Simulation summary

Crystal & Space group & Case & Method & Remark & Result & lab value \\
\hline
Al₅Cu₂Ag₂Rh & Cm & shear strain of +3% between the [001] and [010] directions & DFT (PBEsol) & - & electronic DOS in a window of about ±0.2 eV centered on the Fermi energy 0.258 states/eV per atom & - \\
NbGaC₂ & P6₃mc & - & PET-OMat-S (machine-learned potential) & - & VRH shear modulus G 51.09 GPa; Young's modulus (Voigt–Reuss–Hill average) 137.2 GPa; elastic stiffness coefficient c11 238.8 GPa; elastic stiffness coefficient c12 126.9 GPa; elastic stiffness coefficient c13 86.59 GPa; elastic stiffness coefficient c33 237.0 GPa & - \\
VNb₃O₈ & Cmmm & -1% strain applied along the [010] axis & r2SCAN meta-GGA & not the ground state & net spin moment 0.33 μB per atom & - \\
Ni4SiGe3 & Cm & -0.8% uniaxial strain along [100] & DFT (PBEsol) & - & cell parameter a 11.47 Å; b 3.727 Å; lattice parameter c 4.880 Å; density 7.799 g/cc; mean distance to the closest neighbouring atom 2.374 Å; shortest Si nearest-neighbour distance 2.323 Å & - \\
Ga₂Sc₃YN₆ & Pmm2 & - & PET-MAD-S 1.6+D3(BJ) (machine-learned potential) & - & E_form -1.50 eV atom⁻¹ & - \\
B2 cobalt monosilicide & - & - & HSE06 hybrid DFT & - & largest local spin magnetic moment μ_spin 1.017 μB & - \\
Zn₂SSe & R3m & - & r2SCAN meta-GGA & - & lowest Γ-point phonon frequency excluding acoustic modes (imaginary reported as negative) 45.57 cm-1; direction-averaged optical dielectric constant 5.871; zero-frequency electronic refractive index (directional average) 2.423; double refraction (ne − no) 0.009 & - \\
hexagonal boron nitride & - & +1% biaxial strain parallel to (0001) & r2SCAN meta-GGA & - & theoretical Eg^dir 4.072 eV & BN (hexagonal (h-BN), P63/mmc): smallest direct gap = 6.4 eV (film, 300 K, photocurrent spectroscopy) \\
AlGaCu₂O₄ & P3̄m1 & - & RPBE & - & volume per atom 11.3 Å³/atom & - \\
NbO2 & R-3m & - & DFT-LDA & - & electronic DOS in a window of about ±0.2 eV centered on the Fermi energy 0.840 states/eV per atom; Fermi velocity averaged over the Fermi surface 2.713 10⁵ m/s & - \\
Ga4AsSb3 & Cm & at 0.5 GPa & r2SCAN meta-GGA & - & cell parameter a 14.06 Å; b 4.252 Å; lattice parameter c 7.352 Å; density 5.517 g/cc; mean distance to the closest neighbouring atom 2.551 Å & - \\
LaYSiGeO₇ & P1 & +2.4% biaxial strain parallel to (010) & DFT (PBEsol) & - & direction-averaged hole mass mh (harmonic mean) 2.662 m0; strain-induced change in total energy 8.377 meV/atom; mean in-plane stress σ∥ (positive = tensile) 3.893 GPa & - \\
AlInN₂ & P3m1 & - & PET-OMat-S (machine-learned potential) & - & E_form -0.59 eV atom⁻¹ & - \\
sodium hydroxide & Pbcm & - & DFT (PBEsol) & doubtful & direction-averaged hole mass mh (harmonic mean) 1.335 m0 & - \\
Hf2Zr3NbN6 & P3m1 & - & r2SCAN meta-GGA & doubtful: it includes the strain energy of another functional's geometry & E_form -1.77 eV atom⁻¹ & - \\
Al₂PAs & R3m & - & DFT (PBE) & - & lowest Γ-point phonon frequency excluding acoustic modes (imaginary reported as negative) 90.16 cm-1; direction-averaged optical dielectric constant 8.787; zero-frequency electronic refractive index (directional average) 2.964; double refraction (ne − no) 0.000 & - \\
AlGaNP & Pmm2 & -0.5% strain applied along the [100] axis & DFT (PBE) & - & density of states at the Fermi energy 0.034 states/eV per atom; strain-induced change in total energy 0.241 meV/atom; applied uniaxial stress (σ > 0 for tension) -0.938 GPa & - \\
Cd₂SeTe & P4̄m2 & - & WC & - & lowest Γ-point phonon frequency excluding acoustic modes (imaginary reported as negative) 36.19 cm-1 & - \\
GaAgPtIn & F4̄3m & in the unit cell of MgPtAgGa & DFT (PBEsol) & - & electronic DOS in a window of about ±0.2 eV centered on the Fermi energy 0.322 states/eV per atom; Fermi velocity averaged over the Fermi surface 7.076 10⁵ m/s & - \\
Ga₂Hg₂SSe₃ & - & two-dimensional (2D) nanosheet & r2SCAN meta-GGA & doubtful & electron work function 6.22 eV & - \\
Ag₃Sb & P6̄m2 & - & PBE+D3(BJ) & doubtful: it includes the strain energy of another functional's geometry & ΔE (vs. Pmmn phase) 125.9 meV/atom & - \\
TlCu₂Se₂ & I4/mmm & - & BLYP & - & volume per atom 24.7 Å³/atom & - \\
TaWMo2 & P2/m & -1% biaxial strain in the (001) plane & PET-OMAD-S (machine-learned potential) & - & volume per atom 15.8 Å³/atom & - \\
SnHfSr₂O₆ & Fm3̄m & at 6 GPa & MACE-MPA-0 (machine-learned potential) & - & volume per atom 13.4 Å³/atom & - \\